Simulation summary

Calculations on Fe6Sm3Ge2 in Im-3m, cubic with PBE yield a lattice parameter a of 9.016 Å.
With PBE, we obtain for Al4C2Si in R3m, rhombohedral a lattice parameter a of 3.205 Å, a lattice parameter c of 33.66 Å, a calculated density of 2.662 g cm⁻³ and a ⟨dNN⟩ of 2.146 Å.
Calculations on Mn2CaPAs in P3m1, trigonal (at a pressure of 4 GPa) with PBE yield a lattice parameter a of 3.992 Å, a lattice parameter c of 6.712 Å, a calculated density of 4.586 g cm⁻³, a ⟨dNN⟩ of 2.456 Å and a volume strain εV of -6.374 %.
With PBE, we obtain for HfTiSi4 in Amm2 (-1% biaxial strain in the (010) plane) a lattice parameter a of 3.582 Å, a cell length b of 3.638 Å, a lattice parameter c of 13.98 Å, a calculated density of 6.174 g cm⁻³, a ⟨dNN⟩ of 2.531 Å and a shortest bond length from Si to its first coordination sphere of 2.401 Å.
Calculations on TiMoN in I-4m2 (-0.8% biaxial strain in the (001) plane) with r2SCAN yield a lattice parameter a of 4.212 Å, a lattice parameter c of 8.007 Å, a calculated density of 7.380 g cm⁻³, a ⟨dNN⟩ of 2.103 Å, a shortest bond length from Mo to its first coordination sphere of 2.102 Å and a longest Mo–neighbour distance in the first coordination sphere of 2.108 Å.
With rev-vdW-DF2, we obtain for Ge2InSbTe5 in P3m1, trigonal (+0.5% strain applied along the [11-20] axis) a lattice parameter a of 4.243 Å, a lattice parameter c of 17.19 Å, a calculated density of 6.298 g cm⁻³, a ⟨dNN⟩ of 2.932 Å, a shortest bond length from In to its first coordination sphere of 2.931 Å and a longest In–neighbour distance in the first coordination sphere of 3.137 Å. As measured, unstrained Ge2InSbTe5 (trigonal, P-3m1) has a density of 6.4356 g/cm³ (X-ray density from lattice parameters).
With PBE+U, we obtain for CaLaV3O7 in P21 a lattice parameter a of 5.569 Å, a cell length b of 8.211 Å, a lattice parameter c of 7.673 Å and a cell angle beta (conventional cell) of 90.00 °.
Calculations on Mg3Zn5O8 in Cm (-0.75% biaxial strain in the (100) plane) with PBEsol yield a lattice parameter a of 11.81 Å, a cell length b of 3.237 Å, a lattice parameter c of 11.18 Å, a calculated density of 4.652 g cm⁻³, a ⟨dNN⟩ of 1.965 Å and a shortest bond length from Zn to its first coordination sphere of 1.960 Å.
Calculations on Ti3SiO8 in P2/m, monoclinic with PBEsol yield a lattice parameter a of 4.491 Å, a cell length b of 2.873 Å, a lattice parameter c of 9.052 Å, a calculated density of 4.261 g cm⁻³, a ⟨dNN⟩ of 1.866 Å and a cell angle beta (conventional cell) of 90.55 °.
With PBEsol, we obtain for CuAgLa2Si2 in P-6m2, hexagonal (+1.6% strain applied along the [0001] axis) a lattice parameter a of 4.228 Å, a lattice parameter c of 8.536 Å, a calculated density of 6.352 g cm⁻³, a ⟨dNN⟩ of 2.690 Å, a shortest bond length from Si to its first coordination sphere of 2.441 Å and a longest Si–neighbour distance in the first coordination sphere of 2.441 Å.
Calculations on PtIrSi2 in P21/m, monoclinic ((010) in-plane biaxial strain of -1%) with PBE yield a lattice parameter a of 5.418 Å, a cell length b of 3.615 Å, a lattice parameter c of 6.034 Å, a calculated density of 12.46 g cm⁻³, a ⟨dNN⟩ of 2.417 Å and a shortest bond length from Ir to its first coordination sphere of 2.402 Å.
With PBE, we obtain for TaTiC2 in R-3m, rhombohedral a lattice parameter a of 3.124 Å, a lattice parameter c of 15.25 Å, a calculated density of 9.774 g cm⁻³ and a ⟨dNN⟩ of 2.201 Å.
Calculations on TaBiBa2O6 in C2/m, monoclinic ((100) in-plane biaxial strain of -0.5%) with PBEsol yield a lattice parameter a of 10.43 Å, a cell length b of 5.996 Å, a lattice parameter c of 6.073 Å, a calculated density of 8.115 g cm⁻³, a ⟨dNN⟩ of 2.164 Å and a shortest bond length from Bi to its first coordination sphere of 2.323 Å.
With PBE, we obtain for rhombohedral BTO in R3m, rhombohedral (-1.2% strain applied along the [1-100] axis) a lattice parameter a of 5.710 Å, a lattice parameter c of 7.103 Å, a calculated density of 5.734 g cm⁻³, a ⟨dNN⟩ of 2.056 Å, a shortest bond length from O to its first coordination sphere of 1.855 Å and a longest O–neighbour distance in the first coordination sphere of 1.924 Å. As measured, unstrained BaTiO3 (R3m) has a = 5.655, c = 6.953 Å (diffraction). As measured, unstrained BaTiO3 (perovskite, P4mm) has a density of 6.02 g/cm³.
With PBEsol, we obtain for NiRuGeSi in Pmn21, orthorhombic a lattice parameter a of 3.071 Å, a cell length b of 5.507 Å, a lattice parameter c of 6.263 Å, a calculated density of 8.168 g cm⁻³ and a ⟨dNN⟩ of 2.359 Å.
With PBEsol, we obtain for Cr3Zr4N7 in C2/m, monoclinic a lattice parameter a of 9.681 Å, a cell length b of 4.443 Å, a lattice parameter c of 6.977 Å, a calculated density of 6.927 g cm⁻³, a ⟨dNN⟩ of 2.119 Å and a cell angle beta (conventional cell) of 98.57 °.
With PBE+D3(BJ), we obtain for In2GaSe3 in C2/m (-4.5% biaxial strain in the (001) plane) a lattice parameter a of 10.91 Å, a cell length b of 3.833 Å, a lattice parameter c of 15.48 Å, a calculated density of 5.854 g cm⁻³, a ⟨dNN⟩ of 2.554 Å and a shortest bond length from In to its first coordination sphere of 2.616 Å.
With PBE, we obtain for WTiV2O8 in C2/m (+1.5% uniaxial strain along [100]) a lattice parameter a of 9.511 Å, a cell length b of 5.851 Å, a lattice parameter c of 4.636 Å, a calculated density of 5.943 g cm⁻³, a ⟨dNN⟩ of 1.958 Å and a shortest bond length from V to its first coordination sphere of 1.956 Å.
Calculations on NbYSe2Te2 in P-6m2, hexagonal (at a pressure of 4 GPa) with r2SCAN+D3(BJ) yield a lattice parameter a of 3.806 Å, a lattice parameter c of 12.04 Å, a calculated density of 6.542 g cm⁻³, a ⟨dNN⟩ of 2.786 Å, a shortest bond length from Te to its first coordination sphere of 2.798 Å and a longest Te–neighbour distance in the first coordination sphere of 2.798 Å.
With PBEsol, we obtain for NbZr2N3 in P-3m1, trigonal a lattice parameter a of 3.177 Å, a lattice parameter c of 7.734 Å, a calculated density of 7.797 g cm⁻³ and a ⟨dNN⟩ of 2.233 Å.
Calculations on MgSiPAs in R3m (+1.5% biaxial strain in the (0001) plane) with PBEsol yield a lattice parameter a of 3.953 Å, a lattice parameter c of 20.10 Å, a calculated density of 2.900 g cm⁻³, a ⟨dNN⟩ of 2.360 Å, a shortest bond length from P to its first coordination sphere of 2.438 Å and a longest P–neighbour distance in the first coordination sphere of 2.584 Å.
With PBEsol, we obtain for ordered TiSi0.5Ge0.5 in P-6m2, hexagonal ((11-20) in-plane biaxial strain of -2%) a lattice parameter a of 3.454 Å, a lattice parameter c of 6.337 Å, a calculated density of 4.855 g cm⁻³, a ⟨dNN⟩ of 2.551 Å, a shortest bond length from Ti to its first coordination sphere of 2.541 Å and a longest Ti–neighbour distance in the first coordination sphere of 2.591 Å.
With r2SCAN, we obtain for K6Si2O7 in P21/c, monoclinic (+1.6% strain applied along the [010] axis) a lattice parameter a of 6.409 Å, a cell length b of 9.012 Å, a lattice parameter c of 10.80 Å, a calculated density of 2.619 g cm⁻³, a ⟨dNN⟩ of 2.059 Å and a shortest bond length from Si to its first coordination sphere of 1.625 Å.
With PBE+U, we obtain for Na3Li5CrO6 in P63cm a lattice parameter a of 5.763 Å and a lattice parameter c of 12.64 Å.
Calculations on Ir2Fe2Li5O10 in C2, monoclinic with PBE+U yield a lattice parameter a of 5.129 Å, a cell length b of 15.25 Å, a lattice parameter c of 5.132 Å and a cell angle beta (conventional cell) of 108.7 °.
With rev-vdW-DF2, we obtain for Sc2Ge3Te6 in R3m, rhombohedral a lattice parameter a of 4.087 Å, a lattice parameter c of 64.88 Å, a calculated density of 5.697 g cm⁻³, a ⟨dNN⟩ of 2.836 Å, a shortest bond length from Ge to its first coordination sphere of 2.781 Å and a longest Ge–neighbour distance in the first coordination sphere of 2.801 Å.
Calculations on Nb3AsP2 in Cm (Cm order with 25% unlike pairs) with PBE yield a lattice parameter a of 12.01 Å, a cell length b of 3.383 Å, a lattice parameter c of 10.18 Å, a calculated density of 6.957 g cm⁻³, a ⟨dNN⟩ of 2.550 Å and a cell angle beta (conventional cell) of 106.3 °.
Calculations on Ru5GeSi2 in P2/m, monoclinic ((100) in-plane biaxial strain of -2%) with PBE yield a lattice parameter a of 5.470 Å, a cell length b of 3.990 Å, a lattice parameter c of 9.728 Å, a calculated density of 9.918 g cm⁻³, a ⟨dNN⟩ of 2.422 Å and a shortest bond length from Ru to its first coordination sphere of 2.342 Å.
Calculations on BePbSTe in R3m with rev-vdW-DF2 yield a lattice parameter a of 3.415 Å, a lattice parameter c of 27.52 Å, a calculated density of 6.738 g cm⁻³ and a ⟨dNN⟩ of 2.373 Å.
Calculations on TiNb2Sr3O9 in P-3m1, trigonal (+1.5% strain applied along the [0001] axis) with PBEsol yield a lattice parameter a of 5.598 Å, a lattice parameter c of 6.999 Å, a calculated density of 5.599 g cm⁻³, a ⟨dNN⟩ of 2.149 Å, a shortest bond length from O to its first coordination sphere of 1.976 Å and a longest O–neighbour distance in the first coordination sphere of 2.012 Å.
Calculations on Nb2CO in R-3m, rhombohedral with PBEsol yield a lattice parameter a of 3.153 Å, a lattice parameter c of 15.63 Å, a calculated density of 7.916 g cm⁻³, a ⟨dNN⟩ of 2.189 Å, a shortest bond length from Nb to its first coordination sphere of 2.134 Å and a longest Nb–neighbour distance in the first coordination sphere of 2.354 Å.
Calculations on Ruddlesden–Popper Ta2SrLi2O7 in I4/mmm, tetragonal ((001) in-plane biaxial strain of +2.4%) with PBE yield a lattice parameter a of 4.069 Å, a lattice parameter c of 17.99 Å, a calculated density of 6.413 g cm⁻³, a ⟨dNN⟩ of 2.063 Å, a shortest bond length from Li to its first coordination sphere of 2.107 Å and a longest Li–neighbour distance in the first coordination sphere of 2.107 Å. In experiments on unstrained Ta2SrLi2O7 (I4/mmm), a = 3.95, c = 18.2 Å (diffraction).